First-principles data

With r2SCAN+rVV10, we obtain for PtSSe in No. 12 a volume of 21 Å³/atom.
Calculations on CdAl2SeTe3 in No. 1 with PBEsol yield a volume of 30 Å³/atom.
With r2SCAN+D3(BJ)-ATM, we obtain for ScOBr in No. 12 a volume of 20 Å³/atom. As measured, ScOBr (Pmmn) has a volume of 20.36 Å³/atom (293 K, diffraction).
Calculations on BaIr2As2 in No. 139 with PBEsol (remark: doubtful: it relaxed to a cell whose proportions differ from the given one's by over 8%) yield a volume of 21 Å³/atom.